How well do first-principles methods describe C6H4Cl2O2 (P21/c)?

Volume: calculated: r2SCAN+rVV10 11.61 Å³/atom | measured: 12.42 Å³/atom (296 K, diffraction); 12.20 Å³/atom (294 K, diffraction)